Simulation summary

As measured, BiTaO4 (P-1) has a band gap of 2.77 eV (powder, UV-visible diffuse reflectance). As measured, BiTaO4 (phase not stated) has a band gap of 2.6 eV and a density of 9.149 g/cm³ (from XRD lattice parameters). At the r2SCANh level, BiTaO4 in Pnna shows a computed Eg (direct) of 4.40 eV, a bandgap calculated with spin–orbit coupling (SOC) of 4.10 eV, a ρ of 9.12 g/cc and an energy above the convex hull of competing phases of -37 meV/atom.
According to hybrid DFT (HSE06), Ba1 O6 Pb1 Ra1 Te1 in R3 has a computed Eg (direct) of 4.14 eV, a ρ of 8.01 g/cc and an energy above the convex hull of competing phases of 2 meV/atom.
According to hybrid DFT (HSE06), SrSm2O4 (strontium samarium oxide) in Pnma (remark: 4f levels left out) has a computed Eg (direct) of 5.00 eV.
Experiment gives ZnS (F-43m) a band gap of 3.54 eV (sphalerite, 298 K). At the hybrid DFT (HSE06) level, zinc blende ZnS in F-43m shows a computed Eg (direct) of 3.38 eV.
At the DFT (r2SCAN) level, thortveitite-type cadmium pyroarsenate shows a computed Eg (direct) of 2.91 eV.
Experimentally, CaMnO3 (Pnma) has an optical gap of 1.55 eV (at room temperature, from the onset of optical conductivity). According to r2SCAN+rVV10, CaMnO3 (calcium manganite) in Pm-3m has a computed Eg (direct) of 1.18 eV.
At the hybrid DFT (HSE06) level, Na4SiO4 (sodium orthosilicate) in Fddd shows a computed Eg (direct) of 4.75 eV.
In the lab, MgTe (zincblende, F-43m) shows a band gap of 3.4 eV (direct, low temperature). At the hybrid DFT (HSE06) level, MgTe (magnesium telluride) in P4_2/mnm shows a computed Eg (direct) of 3.32 eV.
In experiments on MgSnN2 (alloy, Fm-3m), the band gap is 2.3 eV. According to r2SCANh, MgSnN2 (magnesium tin nitride) in R-3m has a computed Eg (direct) of 3.49 eV, a ρ of 6.40 g/cc and an energy above the convex hull of competing phases of 65 meV/atom.
At the hybrid DFT (HSE06) level, Cu1 La1 O8 W2 in P-1 shows a computed Eg (direct) of 2.82 eV.
According to hybrid DFT (HSE06), Sr2OsH6 in Fm-3m has a computed Eg (direct) of 3.73 eV.
Measurements on KNO3 (Pnma) find a density of 2.105 g/cm³. According to r2SCANh, potassium nitrate-III has a computed Eg (direct) of 4.73 eV, a ρ of 2.23 g/cc and an energy above the convex hull of competing phases of -140 meV/atom.
According to hybrid DFT (HSE06), Cs6InAs3 in P21/m has a computed Eg (direct) of 1.43 eV.
According to HSEsol, Cs2 F6 Pb1 in P-3m1 has a computed Eg (direct) of 6.02 eV, a ρ of 5.56 g/cc and an energy above the convex hull of competing phases of -65 meV/atom.
According to r2SCAN+rVV10, Mn1 S6 Ti2 in P-3m1 has a computed Eg (direct) of 0.61 eV.
In experiments on CsCdF3 (Pm-3m), the density is 5.639 g/cm³ (perovskite (cubic), 298 K, X-ray). At the HSEsol level, CsCdF3 (cesium cadmium fluoride) in Pm-3m shows a computed Eg (direct) of 6.70 eV, a ρ of 5.74 g/cc and an energy above the convex hull of competing phases of -16 meV/atom.
At the hybrid DFT (HSE06) level, Sr14Al8Ge3 in R-3 shows a computed Eg (direct) of 0.34 eV.
According to r2SCAN+U, CuNiO2 in C2/m has a computed Eg (direct) of 1.59 eV.
According to hybrid DFT (HSE06), Pb1 Ra2 S5 Sn2 in P-1 has a computed Eg (direct) of 1.96 eV.
At the hybrid DFT (HSE06) level, Cs2S3 (dicesium trisulfide) in Cmc2_1 shows a computed Eg (direct) of 2.47 eV.
According to hybrid DFT (HSE06), Cs1 Hf1 O3 Tl1 in Ama2 has a computed Eg (direct) of 4.03 eV, a ρ of 7.62 g/cc and an energy above the convex hull of competing phases of 77 meV/atom.
At the r2SCAN+rVV10 level, ordered Na2.5Li0.5Bi in R3m shows a computed Eg (direct) of 0.42 eV.
At the hybrid DFT (HSE06) level, Br1 Sc1 Te1 in R3m shows a computed Eg (direct) of 2.53 eV.
According to hybrid DFT (HSE06), CsAg2PS4 in I222 has a computed Eg (direct) of 2.56 eV.
According to hybrid DFT (HSE06), Cd1 O3 V1 in Pnma has a computed Eg (direct) of 2.91 eV.
At the DFT (PBE) level, Na3NbO4 in P2/c shows a computed Eg (direct) of 3.96 eV.
Measurements on Cu2 Se3 Si1 (Cc) find a density of 5.15 g/cm³ (β, monoclinic). According to HSEsol, Cu2 Se3 Si1 in Cc has a computed Eg (direct) of 1.54 eV, a ρ of 5.34 g/cc and an energy above the convex hull of competing phases of -22 meV/atom.
According to hybrid DFT (HSE06), F6 Rb3 Y1 in I4/mmm has a computed Eg (direct) of 7.00 eV.
According to hybrid DFT (HSE06), I3 N3 Ti2 Zr1 in P2_1/m has a computed Eg (direct) of 1.10 eV.
At the PBE0 level, Bi2 F8 Sr1 in R-3m shows a computed Eg (direct) of 7.81 eV, a ρ of 7.12 g/cc and an energy above the convex hull of competing phases of 62 meV/atom.
According to r2SCAN+U, rock-salt MnO in Fm-3m has a computed Eg (direct) of 2.70 eV.
According to hybrid DFT (HSE06), La1 O6 Sb1 Zr1 in P6_322 has a computed Eg (direct) of 5.45 eV.